At the DFT-LDA level, vulcanite CuTe (Pmmn) shows a bulk modulus of 29 GPa. At the DFT (PBE) level, tetragonal K2OsMoO6 (P4/mmm) shows a bulk modulus of 189 GPa. According to Stillinger-Weber (force field), monoclinic Cd5ZnSSe5 (Pm) has a bulk modulus of 58 GPa. At the SevenNet-0 (machine-learned potential) level, trigonal Mg4GeSnO8 (P3m1) shows a bulk modulus of 100 GPa. At the PET-OMat-S (machine-learned potential) level, cubic Ni (Fd-3m) shows a bulk modulus of 183 GPa. In experiments on Ni (phase not stated), the bulk modulus is 186.2 GPa (140 K). According to DFT (PBE), L12 LuGa3 has a bulk modulus of 70 GPa. According to DFT (PBE), Rb2LiBiCl6 (P4/mmm) has a bulk modulus of 19 GPa. According to MACE-MPA-0 (machine-learned potential), monoclinic Pd2Ni2GeSi3 (Pm) has a bulk modulus of 149 GPa. At the r2SCAN meta-GGA level, Nb3Te4 (P63/m) shows a bulk modulus of 61 GPa. In experiments on Nb3Te4 (P63/m), the bulk modulus is 70 GPa (synchrotron powder X-ray diffraction in a diamond anvil cell). At the SevenNet-0 (machine-learned potential) level, TaW2Mo (P2/m) shows a bulk modulus of 262 GPa. At the PET-OMat-S (machine-learned potential) level, trigonal MgCdSe2 (P3m1) (using the MgZnSe2 cell parameters) shows a bulk modulus of 71 GPa. At the MACE-MPA-0 (machine-learned potential) level, monoclinic InGa3Al2Sb6 (Cm) shows a bulk modulus of 48 GPa. At the PET-OMat-S (machine-learned potential) level, hexagonal InBi (P6_3/mmc) shows a bulk modulus of 42 GPa. At the SevenNet-0 (machine-learned potential) level, trigonal CoAgAl (P3m1) shows a bulk modulus of 131 GPa. At the PET-OMAD-S (machine-learned potential) level, chalcopyrite AgAlS2 (I-42d) shows a bulk modulus of 71 GPa. According to PET-MAD-S 1.6+D3(BJ) (machine-learned potential), rhombohedral Ru4Ge3Pb (R3) has a bulk modulus of 148 GPa. According to MACE-MPA-0 (machine-learned potential), rhombohedral ZnO (R-3m) (using the NiO cell parameters) has a bulk modulus of 240 GPa. In experiments on unstrained ZnO (wurtzite, P63mc), the bulk modulus is 142.4 GPa. At the DFT-LDA level, trigonal GeC (P3m1) shows a bulk modulus of 198 GPa. According to r2SCAN meta-GGA, bcc Nb has a bulk modulus of 174 GPa. Measurements on it find a bulk modulus of 170 GPa (polycrystal, 293 K). According to PET-OMAD-S (machine-learned potential), tetragonal PbWSe4 (I4_1/a) has a bulk modulus of 37 GPa. According to SevenNet-0+D3(BJ) (machine-learned potential), cubic CdSc2O4 (Fd-3m) has a bulk modulus of 140 GPa. According to PET-OMAD-S (machine-learned potential), orthorhombic Ta3Al5 (Pmmm) has a bulk modulus of 143 GPa. According to PET-OMat-S (machine-learned potential), Sr2MnVO6 (P4/mmm) has a bulk modulus of 109 GPa. According to PET-OMat-S (machine-learned potential), cubic Sc3SnC (Pm-3m) (using the Sc3AlC cell parameters) has a bulk modulus of 108 GPa.